Crystal; Symmetry; System; Functional; Remark; Result; observed
V5Mn6Si; Cmmm; -; DFT (r2SCAN); doubtful; formation energy per atom -0.30 eV atom⁻¹; -
double perovskite YBa₂SbO₆; -; -; SCAN+rVV10; doubtful; reciprocal of the direction-averaged inverse hole effective mass 1.356 m₀; -
GaAlBi2; Pmm2; -1.5% biaxial strain in the (001) plane; BEEF-vdW; -; mean in-plane stress σ∥ (positive = tensile) -0.822 GPa; -
Bi₂ThLi₂; P3̄m1, No. 164; at 1 GPa; HSE12+SOC; -; calculated direct band gap 0.780 eV; -
IrCsS₂; P6₃/mmc, No. 194; -; BEEF-vdW; -; average volume per atom 23.1 Å³ per atom; -
Rh2RuAl4; R3m; -1% biaxial strain in the (0001) plane; PET-OMat-S (machine-learned potential); -; average volume per atom 14.5 Å³ per atom; -
N; Cmcm, No. 63; at 4.5 GPa; GW (G0W0 from HSE06); -; calculated direct band gap 12.58 eV; N2 (Pa-3): optical gap = 8.5 eV (film, 6 K, VUV absorption)
Fe2PdNi5; Pbam; +1% biaxial strain in the (001) plane, other dimensions held; DFT (PBEsol); -; "density of states within about 0.4 eV of the Fermi energy 0.892 states/eV per atom; spin polarization near the Fermi level -63.48 %; highest spin magnetic moment among all atomic sites 2.942 μB; strain energy 2.966 meV atom⁻¹; mean in-plane stress σ∥ (positive = tensile) 4.453 GPa"; -
In₂Ga₃Y₃N₈; P2/m, No. 10; -; DD-RSH-CAM; -; calculated band-gap energy 2.22 eV; -
Mn4AuAl5; P4/mmm; -; PET-OMat-S (machine-learned potential); without LO-TO splitting; highest optical phonon frequency at Γ 327 cm-1; -
CaEu2Al6Ge6; P-31m; -3% biaxial strain in the (0001) plane; DFT (PBEsol); -; average volume per atom 20.5 Å³ per atom; -
TiSn3SSe7; Pm; -2.4% biaxial strain in the (001) plane; r2SCAN+rVV10; -; "R at 589 nm 28.78 %; optical constant n at 589 nm 3.080; k at 589 nm 0.807; optical constant n at 193 nm 2.032; k at 193 nm 2.369"; -